Simulation summary

Sr<sub>3</sub>WP<sub>4</sub> (P2<sub>1</sub>/c, #14)
functional: r²SCAN+rVV10
V/N: 27 A^3/atom

Mn<sub>4</sub>O<sub>5</sub>(OH)<sub>3</sub> (Cm, #8)
functional: r²SCANh
V/N: 8 A^3/atom

copper titanate (CuTiO<sub>3</sub>) (Cc, #9)
functional: r²SCAN+U
V/N: 10 A^3/atom

InVO4 (C2/m)
functional: r2SCAN
V/N: 12 A^3/atom
expt.: InVO4 (Cmcm): volume 13.53 Å³/atom (diffraction)

CuTiO2 (P-1)
functional: r²SCAN+U
V/N: 12 A^3/atom

Y<sub>6</sub>O<sub>8</sub>(O<sub>2</sub>) (P2<sub>1</sub>/c, #14)
functional: r2SCAN
V/N: 13 A^3/atom

SnGeSiS6 (P6322)
functional: r²SCAN+rVV10
V/N: 22 A^3/atom

Cu2ZrO5 (P21/c)
functional: r2SCAN
V/N: 11 A^3/atom

triclinic RhHfO2(BO3) (P-1)
functional: r2SCAN
V/N: 10 A^3/atom

In<sub>2</sub>SbAs (P3m1, #156)
functional: r²SCAN+rVV10
V/N: 31 A^3/atom

Ta<sub>7</sub>BiP (C2/m, #12)
functional: r²SCAN+rVV10
V/N: 19 A^3/atom

SiTeSe (P2<sub>1</sub>/c, #14)
functional: r²SCAN+rVV10
V/N: 31 A^3/atom